Calculated properties

[r2SCAN+rVV10] FeNb2S6 (space group C2/m): cell volume per atom = 19.2 Å3/atom
[r²SCAN] monoclinic Fe₅O₈ (space group C2/m): cell volume per atom = 9.9 Å3/atom
[GGA-PBEsol] BaLiBiTe3 (space group P21/m): cell volume per atom = 33.5 Å3/atom
[rVV10] SnZnSSe (space group P3m1): cell volume per atom = 26.8 Å3/atom
[GGA-PBEsol] AlIn2GaTeSeS2 (space group Pm): cell volume per atom = 24.1 Å3/atom
[rVV10] triclinic BF₆InSr (space group P1): cell volume per atom = 17.3 Å3/atom
[MACE-MPA-0 (machine-learned potential)] orthorhombic HfNiSi₃ (space group Cmmm): cell volume per atom = 15.1 Å3/atom
[r²SCAN] tetragonal Cr₃Si₄ (space group I4/mmm): cell volume per atom = 11.6 Å3/atom
[r²SCAN] hexagonal GaRuU (space group P6̄2m) (remark: doubtful): cell volume per atom = 18.3 Å3/atom
[r²SCAN] hexagonal Al₂Ir (space group P6̄2m): cell volume per atom = 14.4 Å3/atom
[r²SCAN] monoclinic Ag₄AlAu₃Cu (space group Cm): cell volume per atom = 16.5 Å3/atom
[optB88-vdW] orthorhombic ordered Hf₀.₅Zr₀.₅Se₅ (space group Amm2): cell volume per atom = 27.1 Å3/atom
[r²SCAN] B1 cadmium(II) sulfide: cell volume per atom = 20.3 Å3/atom [lab value: CdS (F-43m): volume = 24.81 Å³/atom (diffraction)]
[GGA-PBEsol] orthorhombic Cu₇Ga₂Zn₂ (space group Imm2): cell volume per atom = 12.6 Å3/atom
[SevenNet-0 (machine-learned potential)] orthorhombic CNNi₃ (space group Cmcm): cell volume per atom = 8.8 Å3/atom
[PET-MAD-S 1.6 (machine-learned potential)] orthorhombic Al₂CdIr₂₁ (space group Immm): cell volume per atom = 14.3 Å3/atom
[r²SCAN] monoclinic Ag₃Cu₂IrNi (space group Cm): cell volume per atom = 14.2 Å3/atom
[vdW-DF] rhombohedral Cl₆InK₂Ti (space group R3̄): cell volume per atom = 30.5 Å3/atom
[GGA-PBEsol] orthorhombic AsGePZn (space group I2₁2₁2₁): cell volume per atom = 21.1 Å3/atom
[PET-OMat-S (machine-learned potential)] rhombohedral In₅N₃P₂ (space group R3m): cell volume per atom = 19.9 Å3/atom
[GGA-PBEsol] tetragonal hafnium germanate (HfGeO₄) (space group I4₁/amd): cell volume per atom = 11.6 Å3/atom [lab value: HfGeO4 (I41/a): volume = 10.34 Å³/atom (diffraction)]
[r2SCAN+D3(BJ)] MoReS4 (space group Pm): cell volume per atom = 17.9 Å3/atom
[rVV10] monoclinic S₅Se₅Sn₄Ti (space group Cm): cell volume per atom = 24.8 Å3/atom
[r²SCAN] LuCuCoP2 (space group F222): cell volume per atom = 13.7 Å3/atom
[r2SCAN+D3(BJ)] rhombohedral Br₆IrLi₂ (space group R3̄): cell volume per atom = 24.1 Å3/atom
[PET-OMat-S (machine-learned potential)] triclinic ordered Mg₀.₂₅Cd₀.₂₅Hg₀.₅Se (space group P1̄) (remark: doubtful: it relaxed to a cell whose proportions differ from the given one's by over 8%): cell volume per atom = 29.1 Å3/atom
[HSE] BeZn2Te3 (space group P3m1): cell volume per atom = 26.7 Å3/atom
[r²SCAN] monoclinic HfNiSi₂Ta (space group C2/m): cell volume per atom = 14.7 Å3/atom
[SevenNet-l3i5 (machine-learned potential)] tetragonal ordered CdSnSe₀.₅STe₀.₅ (space group P4mm): cell volume per atom = 26.2 Å3/atom
[HSE06+D3] monoclinic S₇SeSn₃Ti (space group Pm): cell volume per atom = 22.9 Å3/atom
[r²SCAN] orthorhombic P₂SnSr₂ (space group Cmc2₁): cell volume per atom = 27.7 Å3/atom
[rev-vdW-DF2] Ca3PbMo2O10 (space group Pmm2): cell volume per atom = 17.3 Å3/atom